Calculated properties

## orthorhombic Au<sub>3</sub>IBr in Cmcm
r2SCAN results
volume: 30.4 Å^3/atom

## rhombohedral K<sub>4</sub>ZnAs<sub>2</sub> in R-3m
PBE results
volume: 37.5 Å^3/atom
experiment: volume 36.67 Å³/atom (293 K, diffraction)

## orthorhombic magnesium aluminum hydride in Immm
r2SCAN results
volume: 9.4 Å^3/atom

## monoclinic MnAuTe<sub>4</sub> in P2/m
r2SCAN results
volume: 28.9 Å^3/atom

## KPdCrF6 in F-43m
HSE06 results
volume: 15.1 Å^3/atom

## rhombohedral Li<sub>4</sub>BeAs<sub>2</sub> in R3m
r2SCAN results
volume: 14.4 Å^3/atom

## orthorhombic BaSrOI<sub>2</sub> in Ima2
r2SCAN+rVV10 results
volume: 33.4 Å^3/atom

## orthorhombic vanadium(V) oxide in Cmcm
r2SCAN+rVV10 results
volume: 13.7 Å^3/atom
experiment: V2O5 (Pmmn): volume 12.91 Å³/atom (diffraction)

## CuFeO(AsO4) in C2/c
r2SCAN+U results
volume: 11.8 Å^3/atom

## orthorhombic Pd<sub>5</sub>PtBi<sub>4</sub> in Pmm2, spin-paired calculation
r2SCAN results
volume: 20.4 Å^3/atom

## rhombohedral Si<sub>8</sub>SbAs in R3m
r2SCAN+rVV10 results
volume: 22.2 Å^3/atom

## NiAl2 in P-62m
r2SCAN results
volume: 13.1 Å^3/atom

## tetragonal NaPt<sub>2</sub>Si<sub>2</sub> in P4/nmm, spin-paired calculation
PBE results
volume: 17.5 Å^3/atom

## orthorhombic Ba<sub>3</sub>Er<sub>2</sub>O<sub>6</sub> in Cmce
r2SCAN results
volume: 18.3 Å^3/atom

## orthorhombic SrCaCl<sub>3</sub> in Cmmm
r2SCAN results
volume: 31.2 Å^3/atom

## triclinic Mg(HF)<sub>2</sub>(BF<sub>4</sub>)<sub>2</sub> in P-1
r2SCAN+rVV10 results
volume: 10.5 Å^3/atom

## Mn3Ge2As in Cmcm
r2SCAN results
volume: 16.5 Å^3/atom

## HgBr2 in C2/m
r2SCAN+rVV10 results
volume: 31.6 Å^3/atom
experiment: HgBr2 (Cmc21): volume 32.73 Å³/atom (diffraction)

## rhombohedral NiMoF<sub>6</sub> in R-3
r2SCAN+U results
volume: 12.9 Å^3/atom

## thiogallate-type cadmium aluminum selenide
PBE results
volume: 26.8 Å^3/atom
experiment: volume 25.20 Å³/atom (diffraction)

## RbAgTiF7 in P21
r2SCAN+U results
volume: 15.7 Å^3/atom

## tetragonal bismuth copper oxysulfide in P4/nmm
PBE results
volume: 16.4 Å^3/atom

## cubic silicon dioxide in I2<sub>1</sub>3
r2SCAN results
volume: 18.6 Å^3/atom
experiment: SiO2 (P3221): volume 12.56 Å³/atom (diffraction)

## t-lithium iron(III) oxide in Pna2<sub>1</sub>
PBE results
volume: 11.2 Å^3/atom

## tetragonal GaRuO<sub>4</sub> in I4<sub>1</sub>md
r2SCAN+rVV10 results
volume: 10.2 Å^3/atom

## monoclinic V<sub>6</sub>C<sub>5</sub> in C2/m
PBE results
volume: 9.8 Å^3/atom
experiment: V6C5 (P3112): volume 9.79 Å³/atom (diffraction)

## Heusler ScCu<sub>2</sub>Al
PBE results
volume: 15.0 Å^3/atom

## Na3Fe2S4 in I222
r2SCAN results
volume: 24.4 Å^3/atom
experiment: Na3Fe2S4 (Pnma): volume 21.00 Å³/atom (diffraction)

## Sc2RuB6 in Pmma
PBE results
volume: 9.6 Å^3/atom

## rhombohedral LiLu<sub>2</sub>NbO<sub>6</sub> in R3
HSE06 results
volume: 12.3 Å^3/atom

## AgNbSe2 in P63mc
r2SCAN+D4 results
volume: 20.5 Å^3/atom

## K2IrAt6 in P4/mnc
r2SCAN+rVV10 results
volume: 38.8 Å^3/atom